DFT results

[vdW-DF-cx] HfNi2As2 [P-3m1]: electronic density of states near the Fermi level (within about 0.2 eV) = 0.594 states/eV per atom
[SevenNet-l3i5 (machine-learned potential)] K2NiBr5 [I4mm]: average volume per atom = 33.2 Å^3/atom
[r2SCAN+rVV10] SrMnSn [P4/nmm]: crystal density = 5.240 g/cm³, mean nearest-neighbor separation = 3.024 Å, unit-cell edge length a = 4.653 Å, length of lattice vector c = 7.650 Å, mean distance between the strontium site and the 8 closest atoms = 3.407 Å; vs measured: a = 4.65, c = 7.74 Å (diffraction)
[HSE06] Sr₂HfS₄ [I4/mmm]: average volume per atom = 25.7 Å^3/atom